DFT results

Task: estimate the r2SCAN meta-GGA result for a (2 0 1)-oriented surface of tetragonal LiZrIn6 [P4/mmm, No. 123].
Answer: work function φ 4.06 eV

Task: estimate the r2SCAN+rVV10 result for a (0 1 0)-oriented surface of monoclinic NaTlS3 [Cm, No. 8].
Answer: γ_surf 0.40 J m-2

Task: estimate the r2SCAN, Reuss's bound at 300 K result for tetragonal Mg2VRh5B2 [P4/mbm, No. 127].
Answer: bulk modulus (Reuss bound) at room temperature calculated with r²SCAN 194.6 GPa

Q: What does HSE06 hybrid DFT give for trigonal Nd2O2S [P-3m1, No. 164]?
A: The formation enthalpy is -3.24 eV/atom.
Experimentally, it has a formation enthalpy of -1734 kJ/mol (powder, average of compiled experimental values).

Task: estimate the r2SCAN, intrinsic part, bands filled at 300 K result for pyrite-type PtSb2 [Pa-3].
Answer: r2SCAN spin Hall conductivity with spin polarization parallel to the spin current 3 ħ/e S/cm and r2SCAN SHC -1 ħ/e S/cm

Q: What does r2SCAN meta-GGA give for monoclinic ordered Mg0.5Hg0.5F2 [P21/c, No. 14]?
A: The modulus of elasticity in shear is 31 GPa and the Young's modulus E is 83 GPa.

Q: What does r2SCAN, with a whole hole give for rhombohedral CdGa4P4S [R3m, No. 160] (element: P, hole: whole)?
A: The first inflection point of the P K-edge with a full core hole is 2144.1 eV, the full-core-hole first-peak position in P 1s XAS is 2144.8 eV, the full-core-hole (FCH) P 1s photoabsorption cross section at the lowest-energy peak is 0.219 Mb and the energy of the strongest P K-edge peak (full core hole) is 2144.8 eV.

Q: What does r2SCAN, for the best-conducting or the mean polarisation give for tetragonal BaPtGaSn2 [I4mm, No. 107] (remark: above a zero of ε1 at 0.98 eV that is too damped to count)?
A: The lowest plasmon excitation energy (polarization-averaged or polarized along the best-conducting direction) is 12.62 eV.

Q: What does Meep, on r2SCAN with the gap of HSE06 give for trirutile Fe2TeO6?
A: The wire grid polariser extinction ratio (ER) at 248 nm is 29.1 dB and the transmittance of the wire-grid polarizer at 248 nm is 45 %.

Task: estimate the r2SCAN meta-GGA result for orthorhombic La2Y2As3S [Cmmm, No. 65].
Answer: calculated E_g 0.00 eV

Task: estimate the r2SCAN meta-GGA result for the (100) surface of GeSeS [I212121].
Answer: γ_surf 0.40 J m-2

Q: What does r2SCAN+rVV10 with the gap of HSE06, with independent particles give for Ca5In2Sb6 [Pbam]?
A: The largest principal static electronic refractive index n(0) is 3.79 and the Wemple–DiDomenico oscillator energy is 2.5 eV.

Task: estimate the r2SCAN meta-GGA result for rhombohedral NaBe4P3 [R-3m, No. 166] (temperature: 300).
Answer: phonon thermal conductivity along the c axis at room temperature from r2SCAN Boltzmann transport calculations 3.00 W/(m K)

Task: estimate the perturbation theory (r2SCAN) result for orthorhombic CuTaS3 [Pnma, No. 62].
Answer: AMSET input high-frequency relative permittivity 11.0

Q: What does r2SCAN with independent particles and HSE06's gap, at 589 nm give for perovskite YGaO3 (gap: HSE06, wavelength: 589, thickness: 500)?
A: The refractive index at 589 nm (for photon energies below the direct gap) is 2.00 and the refractive-index anisotropy Δn at 589 nm (when below the direct energy gap) is 0.031.

Q: What does r2SCANh give for trigonal Ba3CdTa2O9 [P-3m1, No. 164] (remark: without LO-TO splitting)?
A: The highest-frequency Γ mode without LO–TO splitting is 843 1/cm.

Q: What does r2SCAN meta-GGA give for tetragonal Ga8Te [I4/mmm, No. 139]?
A: The width of the energy window where the principal components of Re ε differ in sign is 0.00 eV, the C* (CIE L*C*h) is 1, the perceptual lightness L* is 95.9, the a* value is 0.00, the CIELAB b* is 1 and the minimum plasma frequency over polarization directions is 7.82 eV.

Task: estimate the GGA-PBEsol result for a (0 0 1)-oriented surface of tetragonal Pd3Pt2 [I4/mmm, No. 139].
Answer: work function φ 5.20 eV

Task: estimate the r2SCAN meta-GGA result for CeBN [Cmcm].
Answer: volume per atom 12.7 Å^3/atom

Task: estimate the Boltzmann equation in r2SCAN+rVV10 result for Mg2GeS4 [Pnma].
Answer: fractional contribution of intermode tunnelling to κ_ph at room temperature from the phonon Boltzmann equation in r2SCAN 7.24 %, ratio of κ_L in the most conductive direction to that in the least conductive at room temperature (Boltzmann transport, r²SCAN) 1.84, lowest principal lattice thermal conductivity at room temperature from the phonon Boltzmann equation with r2SCAN force constants 3.41 W/(m K), average relative linewidth ⟨Γ/ω⟩ at room temperature from the r2SCAN phonon Boltzmann equation 1.59 % and direction-averaged lattice thermal conductivity κ_L at room temperature from dispersion-corrected r2SCAN 4.8 W/(m K)

Task: estimate the r2SCAN meta-GGA result for orthorhombic La3InO6 [Cmc21, No. 36].
Answer: net spin moment 0.00 Bohr magnetons per atom

Q: What does r2SCAN+rVV10 give for a (1 0 3)-oriented surface of chalcopyrite ZnGeSb2 (remark: may be polar)?
A: The γ_surf is 0.78 J m-2.

Q: What does r2SCAN meta-GGA give for hexagonal ThCo2Ga3 [P6/mmm, No. 191]?
A: The modulus of elasticity in shear is 74 GPa and the Young's modulus E is 186 GPa.

Task: estimate the r2SCAN meta-GGA result for tetragonal ThNCl [P4/nmm, No. 129].
Answer: formation enthalpy -2.44 eV/atom